{"formula": "AlCa₂Ga₃Zn₄", "sg": "#21", "xc": "GGA-PBEsol", "theoretical band gap [eV]": 0.00}
{"formula": "As₃B₂In₂P", "sg": "#8", "xc": "HSEsol", "theoretical band gap [eV]": 0.41}
{"formula": "Cd₂SiO₄ (cadmium orthosilicate)", "sg": "#139", "case": "at the lattice parameters of Sr₂SiO₄", "xc": "vdW-DF3-opt2", "remark": "without LO-TO splitting", "highest Γ-point phonon frequency [cm-1]": 583}
{"formula": "CsGaSe₂", "sg": "#15", "case": "external pressure of 1 GPa", "xc": "DFT-LDA", "theoretical band gap [eV]": 2.27}
{"formula": "InNi₂Pd", "sg": "#123", "xc": "GGA-PBEsol", "remark": "without LO-TO splitting", "highest Γ-point phonon frequency [cm-1]": 243}
{"formula": "Mg₂SSe₂TeZn₂", "sg": "#25", "xc": "GGA-PBEsol", "mean atomic volume [Å³/atom]": 24.8}
{"formula": "BiInO₃ (bismuth indate)", "sg": "#161", "xc": "GGA-PBEsol", "K_0 [GPa]": 105}
{"formula": "CdSe₃Sr₂", "sg": "#71", "xc": "HSE", "mean atomic volume [Å³/atom]": 28.2}
{"formula": "InTe (indium monotelluride)", "sg": "#225", "case": "ε_[111] = -3%, uniaxial", "xc": "MS2", "theoretical band gap [eV]": 0.00, "measured": "unstrained InTe (I4/mcm): band gap 0.22 eV (polycrystal, optical absorption)"}
{"formula": "Pt2Pd2In", "sg": "Immm", "xc": "GGA-PBEsol", "remark": "without LO-TO splitting", "highest Γ-point phonon frequency [cm-1]": 198}
{"formula": "AlCNSi", "sg": "#156", "xc": "DD-r2SCANH", "theoretical band gap [eV]": 4.95}
{"formula": "CrHf₂N", "sg": "#164", "xc": "HSE", "mean atomic volume [Å³/atom]": 16.4}
{"formula": "HI₂K", "sg": "#140", "case": "-1.5% biaxial strain parallel to (001)", "xc": "vdW-DF3-opt1", "mean atomic volume [Å³/atom]": 31.8}
{"formula": "Ag₂BeBr₃I", "sg": "#8", "xc": "GFN1-xTB (tight binding)", "K_0 [GPa]": 19}
{"formula": "Cd₃Hg₃Se₅Te", "sg": "#156", "xc": "Stillinger-Weber (force field)", "mean atomic volume [Å³/atom]": 28.8}
{"formula": "AuY", "sg": "#194", "xc": "HSE", "lowest zone-center optical phonon frequency (negative if imaginary) [cm-1]": 70.83}